First-principles data

Task: estimate the GGA-PBE result for ordered PbSe0.5Te0.5 (Pm, #6) (-1.5% biaxial strain parallel to (010)).
Answer: computed smallest direct gap 0.494 eV
Measurements on unstrained PbSe0.5Te0.5 (alloy, Fm-3m) find a band gap of 0.3 eV (300 K, optical gap).

Task: estimate the GW (G0W0@PBE) result for B3 AlAs.
Answer: computed smallest direct gap 2.722 eV
As measured, it has a smallest direct gap of 3.02 eV (at room temperature).

Q: What does rVV10 give for ordered In0.5Ga0.25Sc0.25N (Pm, #6) (constrained to the In2GaAlN4 lattice)?
A: The computed smallest direct gap is 1.056 eV.

Q: What does HSE06@PBE give for ordered NaTa0.5Nb0.5Se3 (R3, #146)?
A: The computed smallest direct gap is 1.630 eV.

Task: estimate the GGA-PBEsol result for LiNbO2 (P6_3/mmc, #194) (+3% biaxial strain parallel to (0001)).
Answer: computed smallest direct gap 1.492 eV

Task: estimate the GW (G0W0@PBE) result for Sr2BN2Br (R-3m).
Answer: computed smallest direct gap 4.460 eV

Q: What does HSE06@PBE give for Sr3Mo2O9 (R-3c, #167)?
A: The computed smallest direct gap is 4.683 eV.

Task: estimate the HSE result for wurtzite GaSb (P63mc).
Answer: computed smallest direct gap 0.768 eV
Experimentally, GaSb (P63mc) has a band gap of 0.84 eV (nanostructure, monochromated valence EELS onset).

Task: estimate the GW (G0W0@PBE) result for ordered RuGe0.25Si0.75 (R3, #146) (-0.75% uniaxial deformation along [0001]) (remark: doubtful: the step to a band edge, which was taken from another method's bands, may not hold here).
Answer: computed smallest direct gap 0.387 eV

Q: What does HSE give for WS2 (P6_3/mmc, #194)?
A: The computed smallest direct gap is 2.396 eV.
In the lab, it shows a smallest direct gap of 1.97 eV (spectroscopic ellipsometry).

Task: estimate the HSE03 result for Rb2Cs2PCl (R-3m) (remark: doubtful: the step to a band edge, which was taken from another method's bands, may not hold here).
Answer: computed smallest direct gap 0.616 eV

Task: estimate the DFT-LDA result for TiPtS4 (P2/m).
Answer: computed smallest direct gap 0.268 eV

Task: estimate the HSE06@PBE result for LiBO2 (P21/c) (-2.25% uniaxial strain along [001], other dimensions held).
Answer: computed smallest direct gap 7.581 eV
Experiment gives unstrained LiBO2 (P21/c) an optical gap of 7.56 eV (vacuum-UV transmission cutoff).

Task: estimate the r2SCAN+D3(BJ) result for ordered GaSe0.5S0.5 (P-6m2, #187).
Answer: computed smallest direct gap 1.517 eV

Q: What does GW (G0W0@PBE) give for Lu2O2S (P-3m1, #164) (remark: doubtful)?
A: The computed smallest direct gap is 4.030 eV.
Measurements on it find a band gap of 4.48 eV (powder, diffuse reflectance).

Task: estimate the GGA-PBEsol result for a free-standing 2D crystal of ordered BiSbSe1.5Te0.5S.
Answer: computed smallest direct gap 0.875 eV